First-principles data

Task: estimate the HSE12s result for the (100) facet of Au3Ag6In2 [C2/m] (film 8.7 angstroms in thickness).
Answer: theoretical band gap 0.00 eV

Q: What does HSE06 give for the (11-20) surface of NaLi2LaP2 [P-3m1] (8.6 Å film)?
A: The theoretical band gap is 1.71 eV.

Task: estimate the PBEsol result for the (110) facet of MgAuIn [F-43m] (film 6.8 angstroms in thickness).
Answer: theoretical band gap 0.00 eV

Q: What does HISS give for the (010) facet of BaCF [C2/m] (film 4.3 angstroms in thickness)?
A: The theoretical band gap is 4.78 eV.

Task: estimate the HSE06+D3(BJ) result for AlTaSeS3 [C2/m] (remark: doubtful).
Answer: theoretical band gap 0.31 eV

Q: What does r2SCAN give for the (100) facet of Cs2HfCl4Br2 [C2/m] (film 12.7 angstroms in thickness)?
A: The theoretical band gap is 4.18 eV.

Task: estimate the LDA result for the (001) facet of CoCu2Al4 [C2/m] (film 8.0 angstroms in thickness).
Answer: theoretical band gap 0.00 eV

Q: What does HISS give for a (0001)-cut slab of Fe7Ni2 (thickness ≈ 7 Å, indexed as {111} in the underlying cubic cell, Co substituted for the outermost Fe)?
A: The theoretical band gap is 0.00 eV.

Task: estimate the rVV10 result for an ultrathin sheet of NbOBr2 [C2] (1L nanosheet).
Answer: theoretical band gap 0.85 eV

Q: What does HISS+SOC give for the (100) facet of LiAg3Cl4 [I-42m] (film 14.5 angstroms in thickness)?
A: The theoretical band gap is 3.93 eV.

Task: estimate the PBEsol result for HfZr2S2Te3Se [Cm].
Answer: theoretical band gap 0.00 eV

Q: What does HSE06 give for Al2Ga2STe5 [P1]?
A: The theoretical band gap is 0.76 eV.

Task: estimate the PBEsol+DMFT result for PdTeO3 [P21/m].
Answer: theoretical band gap 1.11 eV

Task: estimate the GW (G0W0@PBEsol) result for the (110) facet of full-Heusler Ba2AuSb (film 11.5 angstroms in thickness).
Answer: theoretical band gap 1.11 eV

Task: estimate the HISS result for the (10-10) surface of Fe2Co2PtNi [P-3m1] (14.0 Å film).
Answer: theoretical band gap 0.00 eV

Task: estimate the HSE06 result for CsGaC2O6 [P-1].
Answer: theoretical band gap 5.78 eV

Q: What does HSE06 give for the (001) surface of NaScGe2O6 [C2/c] (5.3 Å film)?
A: The theoretical band gap is 3.93 eV.

In experiments on MgF2 (P42/mnm), the band gap is 12.0 eV.
Q: What does r2SCAN+D4 give for tetragonal MgF2?
A: The theoretical band gap is 8.12 eV.

Task: estimate the HSE06 result for the (001) facet of Ag2SeO4 [Fddd] (film 15.7 angstroms in thickness).
Answer: theoretical band gap 2.50 eV

In the lab, CuGaSeTe (I-42d) shows a band gap of 1.5 eV (film, optical transmittance and reflectance).
Q: What does evGW@r2SCAN give for CuGaSeTe [I212121]?
A: The theoretical band gap is 0.89 eV.

Q: What does LDA give for the (101) facet of Zr5Fe4Rh [P4/mmm] (film 9.3 angstroms in thickness)?
A: The theoretical band gap is 0.00 eV.

Q: What does HSEsol give for the (100) facet of Hf2N2O [C2/m] (film 17.7 angstroms in thickness)?
A: The theoretical band gap is 2.99 eV.

Task: estimate the HSE12 result for the (001) surface of W2Mo8Cr [C2/m] (13.4 Å film).
Answer: theoretical band gap 0.00 eV

Task: estimate the HISS+SOC result for the (10-10) facet of Co2Ga2Ge [P-3m1] (film 10.2 angstroms in thickness).
Answer: theoretical band gap 0.00 eV

Task: estimate the HISS result for a (001)-cut slab of YCoAl2 (thickness of about 14 Å, with substitution of the outermost Al by Ge).
Answer: theoretical band gap 0.00 eV

Task: estimate the r2SCAN result for Zr4TiC4N [Imm2].
Answer: theoretical band gap 0.00 eV

Q: What does HSEsol give for SrSbAsO6 [P312]?
A: The theoretical band gap is 5.03 eV.

Q: What does r2SCAN give for PbGeTeO6 [P312]?
A: The theoretical band gap is 2.72 eV.

When SnS2 (2H, P-3m1) is measured, the band gap is 2.2 eV (indirect).
Q: What does HSE06@PBE give for SnS2 [Fd-3m]?
A: The theoretical band gap is 2.02 eV.

Q: What does r2SCAN give for a (10-10)-cut slab of V6Au (~10 Å thick ({541} of the parent cubic lattice))?
A: The theoretical band gap is 0.00 eV.

Q: What does HSE06 give for the (010) surface of NbW [Cmmm] (9.1 Å film)?
A: The theoretical band gap is 0.00 eV.

Task: estimate the HISS result for the (100) facet of TaRuRhGa [I-4m2] (film 10.3 angstroms in thickness).
Answer: theoretical band gap 0.00 eV